DFT results

We ran PET-OMAD-S (machine-learned potential) on B4 MgSe (remark: without LO-TO splitting) and found that its highest phonon wavenumber at q = 0 (without LO–TO splitting) is 285 1/cm. When γ-CuTi (under 3 GPa) is calculated with LDA, the D(E) averaged from about 0.2 eV below to about 0.2 eV above EF is 0.589 states/eV per atom and the ⟨vF⟩ is 3.914 10⁵ m/s. We ran PBEsol on L12 Ni3Ge (uniaxial ε_[111] = +2.4%, ε⊥ = 0) (remark: doubtful) and found that its ρ(300 K) is 40 μΩ cm. When NbTaC (#156) is calculated with PBEsol, the elastic modulus C13 is 138.9 GPa, the elastic modulus C33 is 481.8 GPa, the elastic modulus C44 is 103.7 GPa, the orientationally averaged unscreened plasma frequency is 3.000 eV, the free-carrier plasma energy in the ab plane is 2.905 eV and the orientation-averaged ρλ product is 26.92 10⁻¹⁶ Ω m². When rock-salt ScSe (-0.75% uniaxial deformation along [110]) is calculated with PBEsol (remark: doubtful), the ρ(300 K) is 48 μΩ cm. We ran PBE on Al4PAs3 (I-42m) and found that its volume is 23 Å³ per atom. We ran PBEsol on chalcopyrite GaLiTe2 (#122) and found that its elastic modulus C33 is 41.49 GPa, its elastic modulus C44 is 18.39 GPa, its Poisson's ratio (Hill) is 0.316, its isotropic aggregate VP is 3.133 km/s, its polycrystalline transverse sound velocity is 1.626 km/s and its Debye temperature ΘD from the average sound velocity is 175.6 K. When MoTaCN (#156) is calculated with PBEsol, the unit-cell parameter a is 2.905 Å, the lattice constant c is 5.745 Å, the calculated density is 11.98 g cm⁻³ and the average nearest-neighbour interatomic distance is 2.184 Å. When Li (#229) ((111) biaxial strain, ε = -0.75%) is calculated with r2SCAN, the volume is 21 Å³ per atom. Experiment gives unstrained Li (Im-3m) a volume of 21.61 Å³/atom (293 K, diffraction). When CdCaC2O6 (#148) is calculated with PET-OMAD-S (machine-learned potential), the volume is 12 Å³ per atom. We ran PBEsol on WTa2N3 (#174) and found that its elastic modulus C33 is 626.9 GPa, its elastic modulus C44 is 163.6 GPa, its orientationally averaged unscreened plasma frequency is 4.417 eV, its free-carrier plasma energy in the ab plane is 4.577 eV, its ωp ∥ c is 4.078 eV and its orientation-averaged ρλ product is 12.73 10⁻¹⁶ Ω m². We ran PET-OMAD-S (machine-learned potential) on antiperovskite Sr3NBi and found that its GH is 42.71 GPa, its VRH Young's modulus is 99.27 GPa, its elastic modulus C11 is 108.0 GPa, its elastic modulus C12 is 19.50 GPa, its elastic modulus C44 is 41.72 GPa and its highest Γ-point phonon frequency of the simulation cell is 408.6 1/cm. We ran GW (G₀W₀@PBE) on c-BAs (uniaxial ε_[001] = +2.4%, ε⊥ = 0) and found that its calculated electronic band gap is 1.6 eV. When unstrained BAs (zincblende, F-43m) is measured, the band gap is 1.83 eV (single crystal, UV-Vis transmission). We ran PBE on NaTl-type GaLi ((001) biaxial strain, ε = -2%) (remark: without LO-TO splitting) and found that its highest phonon wavenumber at q = 0 (without LO–TO splitting) is 354 1/cm. When Li2CaPbO4 (I-42m) is calculated with HSE06@PBE, the calculated electronic band gap is 3.1 eV. When zinc-blende GaSb (F-43m) (at 4 GPa) is calculated with PET-OMAD-S (machine-learned potential), the GH is 25.92 GPa, the VRH Young's modulus is 68.87 GPa, the elastic modulus C11 is 88.46 GPa, the elastic modulus C12 is 56.25 GPa, the elastic modulus C44 is 35.65 GPa and the Poisson's ratio (Hill) is 0.329. Experiment gives GaSb (F-43m) at ambient pressure a shear modulus of 34 GPa (polycrystal, 298 K) and a C12 of 40.3 GPa (at 298 K, from ultrasonic wave velocities). Experiment gives GaSb (sphalerite, F-43m) at ambient pressure a Young's modulus of 76 GPa and a Poisson's ratio of 0.3. Experiment gives GaSb (zinc blende, F-43m) at ambient pressure a C44 of 43.22 GPa (single crystal, 296 K, ultrasound). Experiment gives GaSb (zincblende, F-43m) at ambient pressure a C11 of 88.49 GPa (single crystal, 298 K).